{"compound": "NaLi₅Br₆", "space_group": "C2/m, #12", "method": "r²SCAN", "minimum lithium–bromine bond distance d_min [angstrom]": 2.68, "minimum sodium–bromine bond distance d_min [angstrom]": 2.87}
{"compound": "Li6Zn3(BO3)4", "space_group": "P-1", "method": "r²SCAN", "E_f [eV per atom]": -2.31}
{"compound": "Mo₃S₃I", "space_group": "R3̄, #148", "method": "HSE", "largest magnitude of the magnetisation integrated over one Mo-centred atomic sphere [μB]": 0.18}
{"compound": "RbLu(SO₄)₂", "space_group": "P2/c, #13", "method": "r²SCAN", "mean Bader atomic volume of rubidium [Å3]": 26.1, "mean Bader atomic volume of lutetium [Å3]": 11.4, "mean Bader atomic volume of sulfur [Å3]": 3.5, "mean Bader atomic volume of oxygen [Å3]": 15.5}
{"compound": "Rb₂Sn₂BiP", "space_group": "P3m1, #156", "system": "119Sn Mössbauer spectroscopy", "method": "r2SCAN+rVV10", "mean isomer shift δ with respect to CaSnO₃ or SnO₂ [mm/s]": 2.44}
{"compound": "TiCr₆Mn₂", "space_group": "C2/m, #12", "method": "r²SCAN", "Vzz at the Ti nucleus [×10²¹ V/m²]": -1.34, "EFG asymmetry (Ti)": 0.63, "Ti quadrupolar coupling constant CQ (absolute value) [MHz]": 7.98, "highest Ti NQR frequency [MHz]": 1.64, "Vzz at the Mn nucleus [×10²¹ V/m²]": -0.98, "EFG asymmetry (Mn)": 0.82}
{"compound": "Mn2V3Sb(PO4)6", "space_group": "P1", "method": "r2SCAN+U", "magnitude of the Mn spin magnetic moment with spin-orbit coupling [μB]": 4.31, "magnitude of the V spin magnetic moment with spin-orbit coupling [μB]": 1.51, "total spin magnetic moment with spin-orbit coupling [μB per formula unit]": 2.00}
{"compound": "Pd₈P₂Te", "space_group": "C2/m, #12", "method": "r²SCAN", "total DOS at the Fermi energy calculated with SOC [per eV per atom]": 0.37}
{"compound": "MnVSe₄", "space_group": "C2/m, #12", "method": "r2SCAN+rVV10", "shear modulus μ [GPa]": 22.4, "E [GPa]": 56.9, "Poisson's ratio ν": 0.27, "volumetric mass density [g/cm3]": 5.64, "modulus of hydrostatic compression [GPa]": 35.9, "universal anisotropy factor AU": 2.0}
{"compound": "Ca₂YNbO₆", "space_group": "Pc, #7", "method": "r²SCAN", "E_f [eV per atom]": -3.38}
{"compound": "KOsOBr4", "space_group": "C2/m", "method": "r2SCAN+rVV10", "electron effective mass along a direction 4° from [100] [m0]": 1.8, "me* at 4° from the ab-plane normal [m0]": 10, "effective electron mass in the b direction [m0]": 13}
{"compound": "RbKCuF₆", "space_group": "P312, #149", "method": "r²SCAN", "electron density-of-states effective mass [m0]": 16, "effective DOS Nc (T = 300 K) [per cm³]": 1.6e+21, "energy separation to the opposite-spin conduction band minimum [eV]": 0.55, "effective mass of a hole (m*h) [m0]": 24, "hole density-of-states effective mass [m0]": 16, "valence-band effective DOS at 300 K [per cm³]": 1.5e+21}
{"compound": "LiCe₂HO₃", "space_group": "Immm, #71", "method": "r²SCAN", "fully spin-polarised energy range at the top of the valence band [eV]": 2.37, "fully spin-polarised energy range at the bottom of the conduction band [eV]": 0.15}
{"compound": "Li₄Sm₃HoSe₈", "space_group": "R3̄m, #166", "method": "r²SCAN", "VB1–VB2 splitting [eV]": 0.08}
{"compound": "Ba₃In₄Bi₄", "space_group": "Immm, #71", "method": "r2SCAN+rVV10", "unscreened Drude plasma frequency ħω_p [eV]": 2.92, "lowest of the three principal unscreened plasma energies [eV]": 2.04, "lowest plasmon energy [eV]": 10.43, "solar-weighted absorptance of an optically thick sample [%]": 45, "T_vis of a 10 nm film [%]": 23, "width of the photon-energy range with hyperbolic dispersion [eV]": 0.00}
{"compound": "Al2BiSb", "space_group": "I-42d", "method": "r2SCAN+rVV10", "linear pressure coefficient of Eg [meV/GPa]": 145, "computed change in band gap per unit volumetric strain [eV]": -7.51, "computed direct-gap volume deformation potential aV [eV]": -7.64, "modulus of hydrostatic compression [GPa]": 51.9}
{"compound": "C₆H₆CdN₈O₄", "space_group": "C2/c, #15", "method": "HSE", "computed minimum direct energy gap [eV]": 5.79, "computed band gap with SOC [eV]": 5.77}
{"compound": "Cs₂SrH₂F₂", "space_group": "I4/mmm, #139", "method": "r2SCAN+rVV10", "conduction-band effective mass [m0]": 0.58}
{"compound": "Ni₂₀Ga₃B₆", "space_group": "Fm3̄m, #225", "method": "r²SCAN", "λ at the reflectance dip [nm]": 450, "reflectance at the dip minimum [%]": 43}
{"compound": "C₈H₁₈Cd₂Cl₄N₂O₆", "space_group": "P2₁/c, #14", "method": "r2SCAN+rVV10", "minimum cadmium–chlorine bond distance d_min [angstrom]": 2.55}
{"compound": "ZnNb₆S₈", "space_group": "P3̄, #147", "method": "r²SCAN", "single-crystal elastic constant C11 [GPa]": 150, "single-crystal elastic constant C12 [GPa]": 41.0, "single-crystal elastic constant C13 [GPa]": 68.0, "single-crystal elastic constant C33 [GPa]": 219, "single-crystal elastic constant C44 [GPa]": 72.4, "single-crystal elastic constant C14 [GPa]": 0.3}
{"compound": "ZnPt₃O₆", "space_group": "Cmmm, #65", "method": "GW (G0W0 from r2SCAN)", "computed minimum direct energy gap [eV]": 1.24, "Z(VBM)": 0.72, "quasiparticle weight at the conduction band minimum": 0.76, "computed band gap with SOC [eV]": 1.08, "computed min. direct gap (incl. SOC) [eV]": 1.10}
{"compound": "DyMn₂O₅", "space_group": "Pbam, #55", "method": "HSE", "remark": "4f levels left out", "computed minimum direct energy gap [eV]": 3.12}
{"compound": "RbF·H₂O", "space_group": "Pnma, #62", "method": "r²SCAN", "Pugh's ratio B/G": 2.49, "longitudinal sound velocity [km/s]": 3.42, "S-wave velocity VS [km/s]": 1.75, "average speed of sound [km/s]": 1.96, "characteristic Debye temperature Θ [K]": 243, "glass limit of κ_lat [W m⁻¹ K⁻¹]": 0.67}
{"compound": "Li₂ZrSe₃", "space_group": "C2/m, #12", "method": "r2SCAN+SOC", "r²SCAN bandgap including SOC [eV]": 1.20}
{"compound": "Y₇BiP₅", "space_group": "Cmcm, #63", "method": "r2SCAN+rVV10", "minimum yttrium–phosphorus bond distance d_min [angstrom]": 2.69, "minimum yttrium–bismuth bond distance d_min [angstrom]": 3.10}
{"compound": "RuSi", "space_group": "Immm", "method": "r²SCAN", "per-atom electron population of the occupied Ru(4d) states": 7.5, "occupied Ru 4d band center relative to the Fermi level [eV]": -3.10, "per-atom electron population of the occupied Si(3p) states": 2.6, "occupied Si 3p band center relative to the Fermi level [eV]": -4.92}
{"compound": "GdAu2In", "space_group": "Fm-3m", "method": "r²SCAN", "unscreened Drude plasma frequency ħω_p [eV]": 5.71, "lowest plasmon energy [eV]": 12.28, "plasmonic figure of merit −ε′/ε″ at 633 nm": 0.87, "solar-weighted absorptance of an optically thick sample [%]": 30, "T_vis of a 10 nm film [%]": 35, "average interband contribution to Im(ε) in the 800–2500 nm range": 43}
{"compound": "La4PdC", "space_group": "C2/c", "method": "r²SCAN", "DOS at EF [per eV per atom]": 0.87}
{"compound": "Sr₂Bi₃", "space_group": "Pnna, #52", "method": "r2SCAN+rVV10", "real permittivity ε′ at 633 nm": -0.33, "imaginary part of the dielectric function at 633 nm": 16}
{"compound": "K₂CoSe₂", "space_group": "Ibam, #72", "method": "r2SCAN+rVV10", "spacing between the uppermost valence band and the next one of like spin [eV]": 0.03}
{"compound": "FeF₃", "space_group": "Pm3̄m, #221", "method": "r2SCAN+U", "shear modulus μ [GPa]": 52.3, "E [GPa]": 136, "Poisson's ratio ν": 0.30, "volumetric mass density [g/cm3]": 3.27, "modulus of hydrostatic compression [GPa]": 115, "universal anisotropy factor AU": 3.2, "measured": "FeF3 (D0_12, R-3c): density = 3.52 g/cm³; FeF3 (R-3c): bulk modulus = 14 GPa (time-of-flight neutron powder diffraction to 8.28 GPa)"}